PBEsol gives BiSb3S6 (P21/m) a theoretical maximum gap around the Fermi energy of 0.578 eV and a theoretical HOMO-LUMO energy gap ΔE_HL of 0.578 eV. PET-OMat-S (machine-learned potential) predicts that RhAgRb2Cl6 (Fm-3m, no. 225) has a softest optical mode frequency at q = 0 (negative if unstable) of -38.29 cm^-1. HSE06 predicts that Co3Cu (R-3m) has a magnetic moment per atom of 1.38 μB per atom. r2SCAN+SOC predicts that AlIr2W (P4/mmm, no. 123) has a theoretical energy gap of 0.00 eV. MEAM (force field) predicts that the (10-11) surface of Ti7Ni6 (R-3m) (4.1 Å film) has a surface energy σ of 2.81 J m-2. PBEsol predicts that a neutral C interstitial defect in SnRh6Cr (P4/mmm, no. 123) (supercell of 32 atoms) (remark: doubtful) has a total spin moment m_s of the cell of 2.845 μB. HSE06 gives ZnCaO2 (P3121, no. 152) a theoretical direct gap E_g,dir of 4.019 eV. PET-OMat-S (machine-learned potential) gives V6PdPtSi2Ge2 (Pm, no. 6) an incompressibility of 168 GPa. HSE06 predicts that Cl substituting for O in Ba2MgMoO6 (Fm-3m) (1 in 24) has a theoretical HOMO-LUMO energy gap ΔE_HL of 0.000 eV. HISS gives a (11-20)-oriented surface of YFrO2 (P63/mmc, no. 194) (t_film = 3.5 Å) a VBM depth below vacuum of 5.31 eV. SevenNet-l3i5 (machine-learned potential) predicts that NiPt2CoFe6 (P4mm, no. 99) has a softest optical mode frequency at q = 0 (negative if unstable) of 44.49 cm^-1. r2SCAN+SOC predicts that Al2InP2As (Imm2, no. 44) has an atomic volume of 22.9 Å3/atom. vdW-DF3-opt1 predicts that a (101)-oriented surface of In4AgZr5 (P4/mmm, no. 123) (t_film = 9.2 Å) has a theoretical energy gap of 0.00 eV. PBEsol predicts that a neutral vacant O site in PbCoIrO6 (P312, no. 149) (supercell of 27 atoms) has an electronic density of states near the Fermi level (within about 0.4 eV) of 0.672 states/eV per atom, a near-E_F spin polarization of -3.00 % and a largest single-site spin moment (m_max) of 0.296 μB. HSE06 gives Ir4SbAs3S4 (R3, no. 146) a volumetric mass density of 10.31 g cm⁻³, a nearest-neighbor distance averaged over all atoms of 2.354 Å, a lattice parameter along the a axis of 8.322 Å, a length of lattice vector c of 10.02 Å, a mean separation ⟨d⟩ between antimony and its 4 closest neighbors of 2.500 Å and a mean separation ⟨d⟩ between arsenic and its 4 closest neighbors of 2.421 Å. HSE06 predicts that substitutional Ga on the Al site in Al2ZrSc9 (P4/mmm, no. 123) (substitution level 1/4) has a substitution energy E_sub of -0.25 eV. r2SCAN predicts that a (100)-oriented surface of Au3V (P4/nmm, no. 129) (t_film = 7.8 Å) has a theoretical energy gap of 0.00 eV. PBEsol gives substitutional Cr on the Mo site in MoNa3Cl6 (P-31c, no. 163) (substitution level 1/4) a total spin moment m_s of the cell of 12 μB and a largest single-site spin moment (m_max) of 2.755 μB. r2SCAN predicts that a (100)-oriented surface of ordered In0.8Ga0.2As0.2Sb0.8 (Imm2, no. 44) (t_film = 9.0 Å) has a surface energy σ of 0.46 J m-2. r2SCAN gives Mo2WTa (P4/mmm, no. 123) an atomic volume of 16.2 Å3/atom. LDA predicts that Rb4OBr2 (I4/mmm, no. 139) has an atomic volume of 33.2 Å3/atom. In the lab, Rb4OBr2 (I4/mmm) shows a volume of 36.52 Å³/atom (diffraction). mBJ predicts that a neutral Ti-on-Ba antisite defect in orthorhombic perovskite TiBaO3 (supercell of 30 atoms) has a total spin moment m_s of the cell of 2 μB and a largest single-site spin moment (m_max) of 1.369 μB. PET-OMat-S (machine-learned potential) predicts that InZnAg2 (I4/mmm, no. 139) has a C11 of 69.35 GPa, a C12 of 69.85 GPa, a C13 of 60.25 GPa, a C33 of 65.00 GPa and a C44 of 13.02 GPa. r2SCAN-L predicts that O substituting for N (site 2 of 2) in Ta2CN (P-6m2) (25% O) has an electronic density of states near the Fermi level (within about 0.4 eV) of 0.404 states/eV per atom.